DFT results

We ran HSE06 on LaPtP (P6₃/mmc) and found that its formation energy is -1.59 eV/atom.

We ran r2SCAN on BaPbFe₂O₆ (P4/mmm) and found that its volume is 11.9 Å³/atom.

We ran PBE on Tl₂PbCdSe₄ (C2) (compare: mixture) and found that its volume in PBE is 29.07 Å³ per atom and its formation energy in PBE is -0.365 eV per atom.

When Cs₃CoBr₅ (I4/mcm) is calculated with r2SCAN+U+rVV10 (remark: the magnetic order is undecided), the largest atomic moment is 2.59 μB, the magnetisation is 0.10 T and the lead of parallel spins over the best other order is 0.0 meV per magnetic atom.

We ran r2SCAN on Sr₂AgSi₂O₇ (P4̄2₁m) and found that its net magnetic moment is 0.00 μB/atom.

When MnFeCoAs (Cmcm) is calculated with r2SCAN, the largest atomic moment is 3.81 μB, the magnetisation is 0.00 T, the size of the spin polarisation at Fermi level is 0.0 % and the lead of parallel spins over the best other order is -19.6 meV per magnetic atom.

When Cr₃CN₂ (R3̄m) is calculated with PBE, the formation energy is -0.33 eV/atom.

We ran PBE force theorem, Monte Carlo on hexagonal iron monogermanide (P6/mmm) (transition: Néel) and found that its Néel temperature by the force theorem is 416 K. Measurements on it find a Néel temperature of 410 K (CoSn type (B35), tentative attribution, susceptibility maximum).

When RbCuFe2O4 (P21) is calculated with r2SCAN, the formation energy is -1.46 eV/atom.

When LiBa2Cd2Bi4 (Cmce) is calculated with r2SCAN+rVV10, the computed band gap is 0.00 eV.

When CsAg₃Te₂ (P3̄m1) is calculated with r2SCAN, the density is 6.60 g/cm³ and the cohesive energy is 2.75 eV/atom.

We ran r2SCAN+rVV10 on Rb₂RaMgBr₆ (Fm3̄m) and found that its formation energy is -1.95 eV/atom.

When Sc3Os2Al (P4/mmm) is calculated with r2SCAN, the bulk modulus is 130 GPa.

When BaSe₁₁O₂₃ (Pc) is calculated with r2SCAN+rVV10, the volume is 15.1 Å³/atom.

When sodium thallide (Fd3̄m) is calculated with r2SCAN, the volume is 26.2 Å³/atom. In the lab, it shows a volume of 25.97 Å³/atom (diffraction).

We ran r2SCAN with independent particles and HSE06's gap on CsGeBr₂Cl (Cm) (gap: HSE06, wavelength: 589, thickness: 500) and found that its spread of the onset of absorption between polarisations is 0.52 eV, its absorption coefficient at 589 nm is 4.59 per μm, its limiting solar efficiency of a film 500 nm thick is 26.8 % and its electronic permittivity by independent particles is 4.76.